Simulation summary

According to PBEsol+D3(BJ), monoclinic Cs2Al2Sb2S [C2/m] has an atomic volume of 31 Å^3/atom.
At the DFT (r2SCAN) level, 6H-silicon carbide shows a unit-cell edge length a of 3.078 angstrom, a c of 15.11 angstrom, a ρ_calc of 3.222 g/cm3, a mean nearest-neighbor separation of 1.885 angstrom, a shortest Si–neighbor distance in the first coordination shell of 1.884 angstrom and a distance from Si to its farthest first-shell neighbor of 1.894 angstrom. Experimentally, it has a = 3.08, c = 15.11 Å (α, hexagonal, 300 K) and a density of 3.22 g/cm³ (6H, ceramic, 298 K, hot-pressed SiC-N grade, minor sintering additives, about 0.6 wt% O).
According to hybrid DFT (HSE06), orthorhombic CsRbNa4Cu2S4 [Cmmm] has a computed band gap of 3.1 eV.
According to hybrid DFT (HSE06), orthorhombic strontium orthoplumbate [Pbam] has a computed band gap of 2.6 eV. Experiment gives it an optical gap of 1.75 eV (roughly, at room temperature, by diffuse reflectance, on a powder).
At the HISS level, Ti3MoC2N2 [P4mm] shows an electronic density of states near the Fermi level (within about 0.2 eV) of 0.322 states/eV per atom.
At the DFT (PBEsol) level, Si5C [P3m1] shows a lowest optical-branch frequency at the BZ center (negative for an imaginary mode) of 95.52 cm^-1.
At the hybrid DFT (HSE06) level, Li3Ti3Ir3SnSi2 [Imm2] (remark: doubtful: it includes the strain energy of another functional's geometry) shows an excess enthalpy over a mechanical mixture of F-43m LiTiIrSn and F-43m LiTiIrSi of 13.96 meV per atom.
At the DFT (PBEsol) level, ZrSiO4 [P63mc] shows a heat of formation of -3.1 eV/atom. Experiment gives ZrSiO4 (zircon, I41/amd) a formation enthalpy of -2033.4 kJ/mol.
At the DFT (PBEsol) level, rhombohedral ordered Mg0.8Zn0.2Se [R3m] shows a hole effective mass (harmonic mean over directions) of 0.453 m_0, an arithmetic mean of the Voigt and Reuss shear moduli of 16.58 GPa, an E_VRH of 44.81 GPa, an elastic tensor component C11 of 77.33 GPa and an elastic tensor component C12 of 38.17 GPa.
According to DFT (r2SCAN), Mn3HgTe4 [Pm] (remark: not the ground state; without LO-TO splitting) has an ω_max(Γ) of 187 cm^-1.
At the OFR2 level, monoclinic Pt2SnSiS2 [P21] shows an atomic volume of 18 Å^3/atom.
According to DFT (r2SCAN), orthorhombic titanium orthosilicate [Pnc2] has a lowest optical-branch frequency at the BZ center (negative for an imaginary mode) of 177.8 cm^-1, a ⟨ε∞⟩ of 5.153 and a static refractive index n(0) averaged over directions of 2.270.
At the DFT (PBEsol) level, monoclinic RbTaSCl4 [C2] (+2% (010) biaxial strain) shows a distance from Cl to its farthest first-shell neighbor of 2.370 angstrom and a relative change in the (010) interplanar spacing of -1.329 %.
At the DFT (PBEsol) level, monoclinic NaInAs2O7 [C2] shows a heat of formation of -1.5 eV/atom.
According to hybrid DFT (HSE06), monoclinic ZnHgSSe [Cc] has a CBM effective mass of 0.10 m_0.
According to DFT (r2SCAN), tetragonal HfPdNi2Ge2 [P4mm] (+2% (001) biaxial strain) has a phonon-limited basal-plane resistivity at 300 K of 57.64 micro-ohm cm, a c-axis electron-phonon resistivity at 300 K of 96.38 micro-ohm cm, a λe-ph of 0.960 and an average distance an electron travels between collisions at 300 K of 1.895 nm.
According to PET-MAD-S 1.6 (machine-learned potential), Si5GeP8 [Cc] has an arithmetic mean of the Voigt and Reuss shear moduli of 35.87 GPa, an E_VRH of 90.41 GPa, a frequency of the highest optical mode at Γ in the computed cell of 527.4 cm^-1, an excess enthalpy over a mechanical mixture of P31c Si3P4 and P31c Ge3P4 of 1.500 meV per atom, a VRH Poisson's ratio of 0.260 and an aggregate compressional wave velocity VP of 6.508 km s⁻¹.
According to GFN1-xTB (tight binding), trigonal GaAl2P2As [P3m1] (at 0.5 GPa) has an atomic volume of 22 Å^3/atom.
According to DFT (r2SCAN), NaScO2 [P63/mmc] has a total (electronic + ionic) dielectric constant of 15.
At the DFT (r2SCAN) level, SrScRu2Ge2 [P4mm] shows an electron-phonon resistivity at 300 K of 82 micro-ohm cm.
According to DFT (PBEsol), orthorhombic BiSbIn2O6 [Pmn21] (uniaxially strained by +2% along [001]) has a computed direct band gap of 1.961 eV.
According to PET-OMat-S (machine-learned potential), trigonal Ag2HfAs2 [P-3m1] has an atomic volume of 20 Å^3/atom.
At the GFN1-xTB (tight binding) level, trigonal In2Ga2As3Sb [P3m1] (remark: without LO-TO splitting) shows an ω_max(Γ) of 247 cm^-1.
According to HSE06+D3, hexagonal ordered GaTe0.5S0.5 [P63mc] (at 3 GPa) has a computed band gap of 1.3 eV.
At the mTASK level, cubic VInF3 [Pm-3m] shows a computed band gap of 2.4 eV.
According to r2SCAN+D3(BJ), Bi3SbS3Te3 [Pm] (-0.8% uniaxial strain along [010]) has a lowest optical-branch frequency at the BZ center (negative for an imaginary mode) of -43.66 cm^-1.
At the DD-r2SCANH level, KI2 [P-1] shows a computed band gap of 3.0 eV.
At the hybrid DFT (HSE06) level, rhombohedral ZrHgSe2 [R3m] shows a computed direct band gap of 0.730 eV.
According to rVV10, Mo2SSe2Te [Pm] (-1% biaxial strain in the (001) plane) has a lowest optical-branch frequency at the BZ center (negative for an imaginary mode) of 101.0 cm^-1.
At the DFT (r2SCAN) level, cubic CaPdF6 [Fm-3m] (+2% (111) biaxial strain) shows a lowest optical-branch frequency at the BZ center (negative for an imaginary mode) of -46.42 cm^-1, a ⟨ε∞⟩ of 2.246, a static refractive index n(0) averaged over directions of 1.499 and a birefringence n∥ − n⊥ relative to the optic axis of -0.009.
At the r2SCAN+rVV10 level, BaSrGa2Si2 [Pmm2] (remark: doubtful: it includes the strain energy of another functional's geometry) shows an excess enthalpy over a mechanical mixture of P-6m2 SrGaSi and P-6m2 BaGaSi of 10.00 meV per atom.
At the MACE-MPA-0+D3(BJ) (machine-learned potential) level, trigonal arsenic triselenide [P-3m1] shows a heat of formation of -0.2 eV/atom. In the lab, As2Se3 (rhomb) shows a formation enthalpy of -102.5 kJ/mol (298 K).